| Crystal | Symmetry | System | Theory | Remark | Result | experimental value |
|---|---|---|---|---|---|---|
| Ba2SrAg | Pnma | (100) surface, 8.5 Å film | HSEsol | doubtful: it includes the strain energy of another functional's geometry | surface energy σ 0.43 J m-2 | - |
| ScSH | P-6m2 | - | HSE03 | - | calculated band gap 1.53 eV | - |
| MgMoO4 | No. 63 | N_{O} center (3-fold site), 1 in 24 | DFT (r2SCAN) | doubtful | calculated largest gap near EF 2.388 eV | MgMoO4 (C2/m): optical gap = 4.97 eV (the energy at which the edge's Urbach tails converge, from 100 to 500 K, by optical absorption, on a single crystal) |
| MgMnP | No. 129 | - | DFT (PBEsol) | - | cell volume per atom 14.1 Å³/atom | - |
| Rh5Cu | C2/m | (110) surface, 10.2 Å film | BEEF-vdW | - | WF 4.85 eV | - |
| CoSe | No. 166 | sheet, 2 layers | DFT (LDA) | - | N(E) within ~0.2 eV of EF 0.937 states/eV per atom | - |
| A15 Mo3Pt | Pm-3n | Ag substituting for Pt, 1 in 8 | DFT (r2SCAN) | - | ΔE_sub 2.04 eV | - |
| Pd2PtSn3Y3 (10-10) | No. 189 | 19.3 Å film | DFT (r2SCAN) | - | average nearest-neighbor distance 2.841 Å; extent of the slab's atomic coordinates along the surface normal 17.85 Å; minimum atomic pair distance r_min 2.724 Å | - |
| HfMg2Sc3 | No. 123 | Cu_{Mg} center, 1 in 8 | r2SCAN+SOC | - | ΔE_sub 0.24 eV | - |
| FeMn3Ni12 | No. 65 | neutral H_{i} center, 32-atom cell, from the pure elements | DFT (PBEsol) | - | formation enthalpy -0.12 eV | - |
| Mo3Te8Ti | No. 25 | neutral Mo_{Te} center (site 4 of 4), 24-atom cell | r2SCAN+rVV10+SOC | - | N(E) within ~0.4 eV of EF 0.524 states/eV per atom | - |
| CCrN4Ti4 | No. 160 | - | DFT (r2SCAN) | - | lattice parameter a 3.002 Å; unit-cell parameter c 36.52 Å | - |
| O4SnSr2 | No. 138 | Se_{O} center (site 1 of 3), 1 in 16 | hybrid DFT (HSE06) | - | ΔE_sub 4.78 eV | - |
| CuRh3 (11-20) | No. 187 | 8.0 Å film | r2SCAN+SOC | - | N(E) within ~0.2 eV of EF 1.341 states/eV per atom | - |
| La2Ni3P4 | P-4m2 | Co substituting for Ni (site 3 of 3), 1 in 12 | hybrid DFT (HSE06) | doubtful: it includes the strain energy of another functional's geometry | ΔE_sub 1.21 eV | - |
| C3La2Mo2 (010) | No. 12 | 8.6 Å film | DFT (r2SCAN) | - | average nearest-neighbor distance 2.160 Å; extent of the slab's atomic coordinates along the surface normal 7.082 Å; minimum atomic pair distance r_min 1.976 Å | - |
| HfSe8TaZr2 | No. 12 | neutral V_{Se} center (site 2 of 4), 24-atom cell | r2SCAN+D3(BJ) | - | average outward relaxation of the first-neighbor shell around the defect 0.015 Å; largest displacement of a host atom 0.021 Å | - |
| Cl2PRh | - | Si_{P} center in a sheet, 1 in 9 | DFT (r2SCAN) | doubtful | WF 6.91 eV | - |
| La6S8Y | No. 139 | neutral V_{S} center (6-fold site), 30-atom cell | r2SCAN+SOC | - | N(E) within ~0.4 eV of EF 0.431 states/eV per atom | - |
| TaNb3C2 | Pmn21 | (100) surface, 9.2 Å film | DFT (r2SCAN) | - | average nearest-neighbor distance 2.128 Å; extent of the slab's atomic coordinates along the surface normal 7.723 Å; minimum atomic pair distance r_min 2.050 Å | - |
| Al5Ni2Pt2Rh (110) | No. 123 | 8.3 Å film | r2SCAN+rVV10 | - | surface energy σ 1.76 J m-2 | - |
| GaMg3 (0001) | No. 166 | 9.9 Å film | DFT (r2SCAN) | doubtful: the k-mesh, or the interpolation on it, may be too coarse | N(E) within ~0.2 eV of EF 0.453 states/eV per atom | - |
| O2SrZn | No. 33 | - | HISS | - | electron effective mass 0.38 m_0 | - |
| KLiTlSb | R3m | (11-20) surface, 9.4 Å film | hybrid DFT (HSE06) | - | E_vac − E_VBM 3.62 eV | - |
| CaHfIr | No. 129 | Nb_{Hf} center, 1 in 8 | DFT (r2SCAN) | - | ΔE_sub 0.71 eV | - |
| kotulskite (PdTe) | P63/mmc | (10-10) surface, 3.6 Å film | PBEsol+DMFT | - | maximum long-time d-shell magnetic moment in the paramagnetic phase 0.025 μ_B; instantaneous d-shell moment (maximum over sites) 0.697 μ_B; quasiparticle mass renormalization 1.026 | - |
| orthorhombic BeN2Si (010) | No. 33 | 8.6 Å film | DFT (PBEsol) | - | calculated band gap 3.31 eV | - |
| H4PdRb2 (100) | No. 139 | 12.0 Å film | hybrid DFT (HSE06) | - | CBM depth below vacuum 1.65 eV | - |
| S3SbY (010) | No. 11 | 12.2 Å film | hybrid DFT (HSE06) | - | average nearest-neighbor distance 2.549 Å; extent of the slab's atomic coordinates along the surface normal 11.12 Å; minimum atomic pair distance r_min 2.396 Å | - |
| MoSi2Zr3 | No. 26 | Mn_{Mo} center, 1 in 4 | DFT (r2SCAN) | doubtful: it includes the strain energy of another functional's geometry | ΔE_sub 0.69 eV | - |
| BaMnS4Y | No. 11 | - | HSE03 | - | largest atomic spin magnetic moment 3.654 μ_B | - |
| Mg2NiPdO6 | R3 | - | hybrid DFT (HSE06) | - | calculated band gap 2.84 eV | - |